First-principles data

Task: estimate the r2SCAN result for the Sr-Ga compound SrGa2 (space group P6/mmm) (under uniaxial strain of -0.8% in the [1-100] direction).
Answer: DOS within ~0.2 eV of EF 0.380 states/eV per atom, average electron speed at the Fermi level 6.129 10⁵ m/s, E_strain 0.647 meV/atom and uniaxial stress (tension positive) -0.986 GPa

Task: estimate the LDA result for the Ni-Ag-In compound NiAgIn (space group P3m1).
Answer: DOS within ~0.2 eV of EF 0.463 states/eV per atom

Task: estimate the PBEsol result for TiSi3O8 (space group P3m1) (under uniaxial strain of -1.2% in the [1-100] direction).
Answer: cell parameter a 5.340 Å, unit-cell parameter c 9.004 Å, crystal density 1.926 g cm⁻³, mean NN distance 1.628 Å, minimum distance from Ti to its nearest neighbors 1.764 Å and maximum first-shell Ti–neighbour separation r_max 1.813 Å

Task: estimate the LDA result for tantalum niobium phosphide (TaNb5P6) (space group Cm).
Answer: calculated band gap 0.00 eV

Task: estimate the LDA result for ordered In0.4Al0.6N (space group R3m) (under biaxial strain of +2% in the (0001) plane).
Answer: electron effective mass 0.17 mₑ

Q: What does GW (G0W0 from PBE) give for ScGaAl2N4 (space group P-42m) (at 5 GPa)?
A: The calculated band gap is 4.32 eV.

Q: What does PBEsol give for CSn2N4 (space group Pm)?
A: The mean distance between the carbon site and the 4 closest atoms is 1.638 Å.

Experimentally, unstrained MgCl2 (P-3m1) has a volume of 22.68 Å³/atom (diffraction).
Task: estimate the MACE-MPA-0 (machine-learned potential) result for MgCl2 (space group P42/mnm) (+2% biaxial strain in the (001) plane).
Answer: atomic volume 23.1 Å³ per atom

Q: What does PBE give for tantalum gallium boride (TaGaB4) (space group Pmmm)?
A: The crystal density is 8.707 g cm⁻³, the mean NN distance is 2.008 Å, the cell parameter a is 3.071 Å, the b is 3.331 Å, the unit-cell parameter c is 5.480 Å and the mean distance between the gallium site and the 12 closest atoms is 2.456 Å.

Task: estimate the GFN1-xTB (tight binding) result for ordered Ga0.2Al0.8As (space group I-4).
Answer: lowest zone-center optical phonon frequency (negative if imaginary) 79.92 cm^-1

Q: What does LDA give for Sc2InGaO6 (space group R3)?
A: The mh* (harmonic average over directions) is 2.109 mₑ.

Q: What does PBE+D3(BJ) give for WSeS (space group P-6m2)?
A: The formation energy from the elements is -0.75 eV/atom.